Simulation summary

Formula & Symmetry & System & Theory & Remark & Result & measured \\
\hline
MgCd4Te5 & R3m & +2.25% uniaxial strain along [1-100] & HSE06 & - & calculated lowest direct band-gap energy E$_{dir}$ 1.631 eV; energy relative to the unstrained structure 2.258 meV atom⁻¹; uniaxial stress σ (positive in tension) 0.934 GPa & - \\
MgB$_2$GeN$_4$ & #121 & pressure: 4 GPa & M06-2X & - & calculated lowest direct band-gap energy E$_{dir}$ 7.338 eV & - \\
KAsF6 & R-3 & - & rVV10 & - & calculated lowest direct band-gap energy E$_{dir}$ 5.195 eV & - \\
InGaAsP & #115 & -1.5% [001] uniaxial strain & HSE06 & - & calculated lowest direct band-gap energy E$_{dir}$ 1.228 eV; energy relative to the unstrained structure 1.275 meV atom⁻¹; uniaxial stress σ (positive in tension) -1.103 GPa & - \\
In$_3$GaAs$_4$ & #115 & - & evGW@r²SCAN & - & calculated lowest direct band-gap energy E$_{dir}$ 0.464 eV & In0.75Ga0.25As (alloy, F-43m): band gap 0.57 eV (12 K, band-to-band photoluminescence peak) \\
Sb2O3 & P21/c & -3.6% biaxial strain in the (010) plane & GW (G₀W₀@HSE06) & - & calculated lowest direct band-gap energy E$_{dir}$ 3.919 eV & unstrained Sb2O3 (Pccn): band gap 3.32 eV (powder, UV-Vis diffuse reflectance) \\
InGa$_2$B$_2$P$_5$ & #160 & - & M06-SX & - & calculated lowest direct band-gap energy E$_{dir}$ 1.004 eV & - \\
Sc$_2$InAl$_2$N$_5$ & #166 & ε$_{biax}$ = -3.6% in the (0001) plane & HSE06 & - & calculated lowest direct band-gap energy E$_{dir}$ 2.531 eV & - \\
elemental chlorine (Cl) & #14 & pressure: 1.5 GPa & HSE06+D3 & - & calculated lowest direct band-gap energy E$_{dir}$ 4.217 eV & - \\
CaBiS$_2$Br & #12 & - & DD-RSH-CAM & - & calculated lowest direct band-gap energy E$_{dir}$ 3.321 eV & - \\
In$_4$B$_2$N$_4$AsP & #8 & - & HSE06 & - & calculated lowest direct band-gap energy E$_{dir}$ 0.427 eV & - \\
CuInSiTe$_4$ & #82 & - & B3LYP & - & calculated lowest direct band-gap energy E$_{dir}$ 2.002 eV & - \\
Ag2Ga2SeSTe2 & C2 & - & WC & - & calculated lowest direct band-gap energy E$_{dir}$ 0.386 eV & - \\
CsRbPb2I6 & Pmn21 & - & DSH & - & calculated lowest direct band-gap energy E$_{dir}$ 3.810 eV & - \\
Ag$_2$B$_2$TeS$_2$Se & #5 & ε$_{biax}$ = +1.2% in the (001) plane & HSE06 & - & calculated lowest direct band-gap energy E$_{dir}$ 2.306 eV & - \\
CaSiTeO$_6$ & #188 & +4.5% [0001] uniaxial strain & AM05 & - & calculated lowest direct band-gap energy E$_{dir}$ 3.578 eV & - \\
Ga$_4$As$_3$Sb & #115 & - & MS-B86bl & doubtful: the gap is so narrow that the bands may be crossed or inverted & calculated lowest direct band-gap energy E$_{dir}$ 0.121 eV & GaAs0.75Sb0.25 (alloy, F-43m): band gap 1.08 eV (film, 300 K, photoemission) \\
Mg$_3$ZnSeTe$_3$ & #8 & - & r2SCAN & - & calculated lowest direct band-gap energy E$_{dir}$ 2.193 eV & - \\
1T-HfS2 & P-3m1 & +1.5% biaxial strain in the (0001) plane, other dimensions held & B3PW91 & - & calculated lowest direct band-gap energy E$_{dir}$ 3.157 eV & - \\
ordered K$_{0.25}$Rb$_{0.75}$SrBi & I4mm & +3.6% (001) biaxial strain & MN15 & - & calculated lowest direct band-gap energy E$_{dir}$ 1.988 eV & - \\
Li$_2$Tl$_2$STe$_3$ & #5 & - & GW (G₀W₀@r²SCAN) & - & calculated lowest direct band-gap energy E$_{dir}$ 1.535 eV & - \\
SrZnAsF & P4/nmm & - & r²SCAN+rVV10 & - & calculated lowest direct band-gap energy E$_{dir}$ 1.071 eV & - \\
CsNaAg$_2$Se$_2$ & #164 & - & PBEsol & doubtful: the gap is so narrow that the bands may be crossed or inverted & calculated lowest direct band-gap energy E$_{dir}$ 0.111 eV & - \\
gallium mononitride (GaN) & - & [0001]–[1$\bar{1}$00] shear strain: +4.5% & LDA & - & calculated lowest direct band-gap energy E$_{dir}$ 1.875 eV & unstrained GaN (wurtzite, P63mc): band gap 3.44 eV (300 K) \\